{"compound": "tetragonal Sc2FeIr", "space_group": "P4/mmm, No. 123", "method": "DFT (PBEsol)", "remark": "without LO-TO splitting", "highest zone-center phonon [cm⁻¹]": 293}
{"compound": "monoclinic C2H4Sb4", "space_group": "Cc, No. 9", "method": "r2SCAN+D3(BJ)", "shortest distance from Sb to its first shell of neighbours [Å]": 1.724, "longest distance from Sb to its first shell of neighbours [Å]": 3.220}
{"compound": "Ti3SiB", "space_group": "Cmcm", "method": "optPBE-vdW", "formation energy [eV per atom]": -0.57}
{"compound": "NaLi2WF6", "space_group": "R-3", "method": "SevenNet-l3i5 (machine-learned potential)", "bulk modulus [GPa]": 40}
{"compound": "orthorhombic Li2HgSiSe4", "space_group": "Pmn2_1, No. 31", "method": "DFT (r2SCAN)", "calculated band gap [eV]": 1.80}
{"compound": "monoclinic CaZn2S3", "space_group": "C2/m, No. 12", "method": "HSE12", "remark": "without LO-TO splitting", "highest zone-center phonon [cm⁻¹]": 312}
{"compound": "orthorhombic CH3Cl3Sn", "space_group": "Pnma, No. 62", "method": "r2SCAN+D3(BJ)", "longest distance from Sn to its first shell of neighbours [Å]": 2.658}
{"compound": "tetragonal HfCuSi2", "space_group": "P4/nmm, No. 129", "method": "HISS", "volume [Å³ per atom]": 15.0}
{"compound": "monoclinic Na2PdO3", "space_group": "C2/m, No. 12", "method": "DFT (PBEsol)", "lattice constant a [Å]": 5.380, "lattice constant b [Å]": 9.320, "lattice constant c [Å]": 5.600, "density [g/cm³]": 5.013, "mean distance to the nearest neighbour [Å]": 2.113, "β of the conventional cell [°]": 109.0, "expt.": "Na2PdO3 (hexagonal, α-NaFeO2 type, R-3m): density = 4.92 g/cm³ (X-ray density, X-ray diffraction)"}
{"compound": "monoclinic Ca2IrGaO6", "space_group": "C2/m, No. 12", "system": "biaxially strained by +1.5% in the (010) plane", "method": "DFT (PBEsol)", "magnetic moment [μB per atom]": 0.17}
{"compound": "rhombohedral BeHg3Te3S", "space_group": "R3m, No. 160", "method": "DFT (r2SCAN)", "hole mass (harmonic mean over directions) [m_e]": 0.167}
{"compound": "AgInS2", "space_group": "Pna21", "method": "DFT (PBEsol)", "formation energy [eV per atom]": -0.43}
{"compound": "Al3B4P5As2", "space_group": "Imm2", "system": "+0.75% biaxial strain in the (010) plane", "method": "rMS-RPBEl", "calculated band gap [eV]": 0.20}
{"compound": "rhombohedral Pb2TiBiSe6", "space_group": "R-3, No. 148", "system": "biaxially strained by -3% in the (0001) plane", "method": "PBEsol+DMFT", "largest lasting moment of a d shell in the paramagnet [μB]": 0.000, "largest instantaneous moment of a d shell [μB]": 1.478, "mass enhancement of the quasiparticles": 1.009}
{"compound": "WC-type MoC", "system": "biaxially strained by +0.75% in the (0001) plane", "method": "DFT (PBEsol)", "volume [Å³ per atom]": 10.3}
{"compound": "tetragonal Ag4Cu5", "space_group": "I4/mmm, No. 139", "method": "MACE-MPA-0 (machine-learned potential)", "bulk modulus [GPa]": 99}
{"compound": "ZrCrGe", "space_group": "I4/mmm", "method": "MACE-MPA-0 (machine-learned potential)", "remark": "not the ground state", "shear modulus (Hill average) [GPa]": 66.49, "Young's modulus (Hill average) [GPa]": 168.2, "elastic constant C11 [GPa]": 145.5, "elastic constant C12 [GPa]": 91.99, "elastic constant C13 [GPa]": 86.26, "elastic constant C33 [GPa]": 297.9}
{"compound": "tetragonal NbNi2", "space_group": "I4/mmm, No. 139", "method": "DFT (PBEsol)", "volume [Å³ per atom]": 12.8}
{"compound": "trigonal Mg2HgCdSe4", "space_group": "P3m1, No. 156", "method": "MACE-MPA-0 (machine-learned potential)", "elastic constant C44 [GPa]": 13.76, "Poisson's ratio (Hill average)": 0.339, "longitudinal speed of sound in a polycrystal [km/s]": 3.589, "transverse speed of sound in a polycrystal [km/s]": 1.770, "elastic Debye temperature [K]": 192.8}
{"compound": "ψ-Au3In2", "system": "+1.6% (10-10) biaxial strain, out-of-plane dimension fixed", "method": "TM", "density of states within about 0.2 eV of the Fermi level [states/eV per atom]": 0.285}
{"compound": "orthorhombic SrIrRu", "space_group": "Imma, No. 74", "method": "DFT (r2SCAN)", "volume [Å³ per atom]": 19.0}
{"compound": "MgMoN2", "space_group": "P63/mmc", "system": "-1.5% biaxial strain in the (0001) plane", "method": "DFT (PBEsol)", "lattice constant a [Å]": 2.856, "lattice constant c [Å]": 10.56, "density [g/cm³]": 6.602, "mean distance to the nearest neighbour [Å]": 2.103, "shortest distance from Mo to its first shell of neighbours [Å]": 2.094, "longest distance from Mo to its first shell of neighbours [Å]": 2.094, "expt.": "unstrained MgMoN2 (P63/mmc): a = 2.911, c = 10.55 Å (298 K, diffraction)"}
{"compound": "trigonal SnGe4Si7", "space_group": "P3m1, No. 156", "method": "PET-OMat-S (machine-learned potential)", "formation energy [eV per atom]": 0.07}
{"compound": "hexagonal Pt5Cu", "space_group": "P-62m, No. 189", "method": "hybrid DFT (HSE06)", "volume [Å³ per atom]": 14.8}